First-principles data

Q: What does DFT-LDA give for Sr2HfTiO6 (#87)?
A: The volume is 12.3 Å3/atom.

Q: What does MACE-MPA-0 (machine-learned potential) give for PdNi (#12)?
A: The volume is 13.3 Å3/atom.

Q: What does DFT-LDA give for AlBN2(11-20) (#156) (8.6 Å film)?
A: The theoretical E_g^dir is 2.855 eV.

Q: What does MACE-MPA-0 (machine-learned potential) give for FeCo2Ni4 (R-3m) (remark: without LO-TO splitting)?
A: The highest-frequency Γ mode without LO–TO splitting is 266 cm⁻¹.

Task: estimate the GGA-PBE result for sulfur replacing chlorine in matlockite-type BaFCl (1 in 8) (remark: doubtful).
Answer: largest atomic spin magnetic moment 0.771 μB

Q: What does GGA-PBE give for Au3NbSeS3 (#160) (remark: doubtful)?
A: The average ε_∞ is 7.641.

Task: estimate the PW91 result for germanium replacing phosphorus in In2PN (#115) (1 in 8) (remark: doubtful).
Answer: total spin moment m_s of the cell 0.185 μB and largest atomic spin magnetic moment 0.051 μB

Task: estimate the HSE06 hybrid DFT result for a sheet of Li4OI2.
Answer: theoretical widest DOS gap near the Fermi level E_F 5.392 eV and theoretical gap between the highest occupied and lowest unoccupied levels 5.392 eV

Q: What does DFT-LDA give for a sheet of Sb2S3 (Pnma) (1 layer)?
A: The ionization energy is 5.61 eV.

Q: What does GGA-PBE give for strontium replacing lithium in lithium zinc antimonide (#59) (under +0.5% of biaxial strain in the (100) plane, 1 in 8)?
A: The electronic density of states near the Fermi level (within about 0.4 eV) is 0.127 states/eV per atom.

Task: estimate the GGA-PBEsol result for CdZnSSe(11-20) (#156) (4.1 Å film) (remark: doubtful: it includes the strain energy of another functional's geometry).
Answer: surface energy γ 0.24 J/m^2

Task: estimate the GGA-PBE result for Ga2AlAs2Sb(11-20) (#156) (4.2 Å film).
Answer: ionization energy 5.21 eV

Q: What does r2SCAN meta-GGA give for cubic calcium ruthenium trioxide (#221)?
A: The electronic density of states near the Fermi level (within about 0.4 eV) is 0.252 states/eV per atom, the spin polarization near E_F is -60.03 %, the maximum zone-centre phonon frequency ω_max of the modelled cell is 762.1 cm⁻¹ and the largest atomic spin magnetic moment is 1.127 μB.

Task: estimate the PET-MAD-S 1.6 (machine-learned potential) result for CaZnBiF (P4/nmm).
Answer: volume 21.0 Å3/atom

Task: estimate the PBE+D3(BJ) result for neutral gallium on the aluminum site in Cu2GaAlSe4 (#82) (32-atom cell, from the pure elements) (remark: doubtful: it includes the strain energy of another functional's geometry).
Answer: defect formation enthalpy ΔH_f 0.55 eV

Q: What does PBE+D3(BJ) give for a neutral vacant zinc site (site 2 of 2) in Zn3CdAs8 (#21) (24-atom cell, from the pure elements) (remark: doubtful: it includes the strain energy of another functional's geometry)?
A: The defect formation enthalpy ΔH_f is 2.04 eV.

Q: What does PBE+D3(BJ) give for a two-dimensional (2D) nanosheet of ZrSnSe2Te2 (#6) (1 layer)?
A: The mean NN distance is 2.756 Å, the vertical distance between the top and bottom atoms is 3.461 Å, the unit-cell parameter a is 3.842 Å and the cell parameter along the b axis is 6.956 Å.

Q: What does rev-vdW-DF2 give for a neutral O vacancy (next to 2 Al) in Bi2CoAlO6 (Pmm2) (30-atom cell, from the pure elements) (remark: not the ground state)?
A: The defect formation enthalpy ΔH_f is 2.76 eV.

Q: What does GGA-PBE give for a neutral vacant nitrogen site in GaAl3N4 (#215) (32-atom cell, from the pure elements) (remark: doubtful: it includes the strain energy of another functional's geometry)?
A: The defect formation enthalpy ΔH_f is 5.42 eV.

Task: estimate the AM05 result for CoNiSi2 (#4) (remark: doubtful: it includes the strain energy of another functional's geometry).
Answer: formation energy from the elements -0.68 eV per atom

Q: What does GGA-PBE give for t-zirconium dioxide(100) (7.2 Å film) (remark: doubtful: the cells may differ in a second way, such as a distortion that only some of them made, so their differences needn't come from the stated change)?
A: The ionization energy is 6.06 eV.

Q: What does SevenNet-0 (machine-learned potential) give for GaAl2As3(001) (#71) (5.6 Å film)?
A: The surface energy γ is 0.58 J/m^2.

Q: What does PBE+D3(BJ) give for HfZrTaSe6 (Cm)?
A: The formation energy from the elements is -1.14 eV per atom.

Q: What does GGA-PBE give for trigonal tellurium (#152)?
A: The unit-cell parameter a is 4.513 Å and the c-axis lattice parameter is 5.960 Å.
As measured, it has a = 4.456, c = 5.927 Å (A8, 298 K).

Task: estimate the r2SCAN meta-GGA result for a neutral vacant tungsten site in WVSe4 (#187) (24-atom cell, from the pure elements) (remark: doubtful: it includes the strain energy of another functional's geometry).
Answer: defect formation enthalpy ΔH_f 4.88 eV

Q: What does PBE+D3(BJ) give for PdNb2S6 (C2/m)?
A: The electronic density of states near the Fermi level (within about 0.2 eV) is 0.159 states/eV per atom.

Task: estimate the PBE+D3(BJ) result for TiSnSe4 (#10).
Answer: formation energy from the elements -0.68 eV per atom

Q: What does GGA-PBE give for WReO6 (#123) (remark: doubtful)?
A: The electronic density of states near the Fermi level (within about 0.4 eV) is 0.175 states/eV per atom.

Q: What does MACE-MPA-0 (machine-learned potential) give for aluminum replacing silicon in TaSiC2 (#160) (1 in 7)?
A: The substitutional energy is -0.33 eV.

Task: estimate the GGA-PBEsol result for Hf2ZrTi2N5 (#12).
Answer: volume 10.7 Å3/atom

Task: estimate the HSE06@PBE result for silver(I) selenide(100) (#63) (4.6 Å film).
Answer: theoretical E_g^dir 2.859 eV
Experimentally, bulk Ag2Se (P212121) has a band gap of 0.2 eV (polycrystal).

Task: estimate the GGA-PBEsol result for Pb2TeS (#123).
Answer: unit-cell parameter a 4.383 Å and c-axis lattice parameter 6.202 Å